crystal  symmetry  system  observed  theory  result
LaAuGe  P63mc  +0.75% biaxial strain in the (0001) plane  unstrained LaAuGe (P63mc): volume = 23.45 Å³/atom (diffraction)  LDA  V/N 22.6 Å³/atom
Ni-Cu-In compound NiCu2In  F-43m  -  -  MACE-MPA-0 (machine-learned potential)  V/N 13.9 Å³/atom
Hf-Cu-Al compound Hf2CuAl  I4/mmm  on the lattice of Ti2CuAl  -  r2SCAN  DOS near E_F (about ±0.2 eV) 0.742 states/eV per atom; average band velocity magnitude at E_F 5.083 10⁵ m/s; unscreened plasma energy averaged over polarisation directions 6.301 eV; basal-plane Drude plasma energy ħω_p 6.952 eV; unscreened plasma frequency along c 4.741 eV; direction-averaged resistivity scaling figure of merit (ρ_0λ) 7.223 10⁻¹⁶ Ω m²
ordered Hg0.5Mg0.5Se0.5Te0.5  Pmm2  -  -  PBEsol  theoretical density 5.852 g/cm3; mean nearest-neighbour distance 2.662 Å; unit-cell parameter a 4.451 Å; b-axis lattice constant 4.472 Å; lattice constant c 6.151 Å; ⟨d⟩ from the Mg site to its 4 NNs 2.681 Å